DFT results

## Nb2TaCO2 (Cm, No. 8), +1.5% uniaxial strain along [010], other dimensions held
PW91 results
calculated band gap: 0.00 eV

## cadmoselite (CdSe), -1% uniaxial strain along [0001]
PBEsol0 results
calculated band gap: 1.96 eV
measured: unstrained CdSe (α, P63mc): band gap = 1.74 eV (298 K)

## KMgSb (P4/nmm)
PET-OMat-S (machine-learned potential) results
remark: without LO-TO splitting
top optical phonon: 257 cm-1

## Zn6WO8 (Fm-3m)
PBE+U results
volume: 10.8 Å³/atom

## rock salt NaCl
GGA-PBEsol results
shear modulus (Hill average): 15.26 GPa
Young's modulus (Hill average): 38.28 GPa
elastic constant C11: 55.25 GPa
elastic constant C12: 11.38 GPa
elastic constant C44: 11.92 GPa
measured: shear modulus = 14.71 GPa (300 K), Young's modulus = 40 GPa (rock salt), C11 = 48.5 GPa (rocksalt), C12 = 12.7 GPa (NaCl type, single crystal), C44 = 12.8 GPa (B1 rocksalt, 300 K, earlier experiment)

## Al4TaTi (Amm2, No. 38)
revTPSS results
remark: doubtful: it includes the strain energy of another functional's geometry
energy of formation: -0.34 eV/atom

## MoNb (Cmmm, No. 65)
RPBE results
density of states at the Fermi level: 0.627 states/eV per atom
mean Fermi velocity: 7.660 10⁵ m/s

## Sc3La4LuSi4 (C2/m, No. 12), -0.5% uniaxial strain along [001]
GGA-PBEsol results
longest distance from Sc to its first shell of neighbours: 3.051 Å
mean transverse strain: 0.094 %